Task: estimate the GGA-PBEsol result for a (110) thin film of Ti3TaNb (around 10 Å in thickness, indices relative to the ordered structure's axes, outermost Nb exchanged for V).
Answer: computed band gap 0.00 eV

Q: What does HSE06 hybrid DFT give for MgHg4O5 (I4/m)?
A: The computed band gap is 0.00 eV.

Q: What does optB88-vdW give for the (100) surface plane of ZrIrP (Pnma) (9.7 Å thick film)?
A: The computed band gap is 0.00 eV.

Task: estimate the GGA-PBEsol result for the (100) surface plane of layered perovskite Sr2TiO4 (3.9 Å thick film).
Answer: computed band gap 3.04 eV
As measured, bulk Sr2TiO4 (I4/mmm) has a band gap of 3.52 eV (powder, 295 K, diffuse reflectance).

Task: estimate the HSE06 hybrid DFT result for Ta2Co3 (Fdd2).
Answer: computed band gap 0.00 eV

Task: estimate the HISS result for the (100) surface plane of Mg2Sn2GeO8 (C2/m) (5.0 Å thick film).
Answer: computed band gap 5.56 eV

Task: estimate the HSE06 hybrid DFT result for the (100) surface of LaIr2GeSi (I4mm) (4.1 Å film).
Answer: computed band gap 0.00 eV

Task: estimate the HSE06 hybrid DFT result for the (11-20) surface plane of CaCu2Al (R-3m) (12.6 Å thick film).
Answer: computed band gap 0.00 eV

Task: estimate the r2SCAN-L result for Sn2Ge2SeS5 (P2_1).
Answer: computed band gap 1.50 eV

Task: estimate the HSE06 hybrid DFT result for the (100) surface plane of LaNi2SnP (P4/nmm) (6.4 Å thick film).
Answer: computed band gap 0.00 eV

Task: estimate the DFT-LDA result for a (110) thin film of KNa2Sb (≈8 Å thick, Na → Ag substitution at the outermost Na sites).
Answer: computed band gap 0.00 eV

Task: estimate the r2SCAN meta-GGA result for Mg3Y3CuGe2 (P-62m).
Answer: computed band gap 0.00 eV

Q: What does r2SCAN meta-GGA give for the (100) surface plane of Ca4Zn3In (I4/mmm) (5.2 Å thick film)?
A: The computed band gap is 0.00 eV.

Task: estimate the HSE06 hybrid DFT result for the (100) surface of Ta5Mo4 (I4/mmm) (4.8 Å film).
Answer: computed band gap 0.00 eV

Q: What does rev-vdW-DF2 give for a 2D form of C2N2H5Cl (Cmc2_1) (3 layers thick)?
A: The computed band gap is 3.07 eV.

Task: estimate the GGA-PBEsol result for the (010) surface of AgCdInS3 (Cm) (4.1 Å film).
Answer: computed band gap 1.54 eV

Task: estimate the HSE06 hybrid DFT result for the (0001) surface of Pd3Cu (P63/mmc) (6.7 Å film).
Answer: computed band gap 0.00 eV

Q: What does GGA-PBEsol give for U2PtC2 (I4/mmm)?
A: The computed band gap is 0.00 eV.
As measured, U2PtC2 (I4/mmm) has a band gap of 0 eV (a metal, no gap).

Q: What does HSE06+D3(BJ) give for a 2D form of TeAsCl (P3m1) (2 layers thick)?
A: The computed band gap is 0.70 eV.

Task: estimate the HISS result for the (11-20) surface plane of ScCuOS (R-3m) (7.2 Å thick film).
Answer: computed band gap 2.68 eV

Q: What does HISS give for a (101) thin film of RbIF (roughly 8 angstroms thick, using the ordered phase's crystallographic axes)?
A: The computed band gap is 3.11 eV.

Q: What does HSE03 give for the (110) surface plane of Ga2Al3N5 (I4/mmm) (8.2 Å thick film)?
A: The computed band gap is 2.69 eV.
Experimentally, Al0.6Ga0.4N (alloy, wurtzite, P63mc) has a band gap of 4.72 eV (film, 295 K, optical transmission).

Task: estimate the HISS result for the (11-20) surface plane of Sr2AuN (R-3m) (3.8 Å thick film).
Answer: computed band gap 1.70 eV

Q: What does r2SCAN meta-GGA give for CoNi2Al4 (C2/m)?
A: The computed band gap is 0.00 eV.

Task: estimate the TM result for the (010) surface of AgTeI (C2/m) (10.5 Å film).
Answer: computed band gap 0.00 eV

Q: What does r2SCAN+D3(BJ) give for a sheet of HfTeSe4 (C2/m) (2 layers)?
A: The computed band gap is 1.04 eV.

Q: What does GGA-PBEsol give for the (100) surface plane of Ni3B (Cmcm) (6.8 Å thick film)?
A: The computed band gap is 0.00 eV.
In experiments on bulk Ni3B (Pnma), the band gap is 0 eV (a metal, no gap).

Q: What does SOGGA11-X give for MgPb2Sn2Te5 (Cm)?
A: The computed band gap is 1.76 eV.

Q: What does r2SCAN meta-GGA give for the (001) surface plane of ScMnGe (P4/nmm) (6.7 Å thick film)?
A: The computed band gap is 0.00 eV.

Task: estimate the HSE06 hybrid DFT result for the (001) surface plane of Cr2ZrS4 (C2/m) (5.4 Å thick film).
Answer: computed band gap 0.00 eV

Q: What does GW (G0W0 from r2SCAN) give for the (100) surface plane of K2SnBr4 (C2/m) (18.6 Å thick film)?
A: The computed band gap is 4.32 eV.

Q: What does BLYP give for MgPb3SnS5 (R3m)?
A: The computed band gap is 0.32 eV.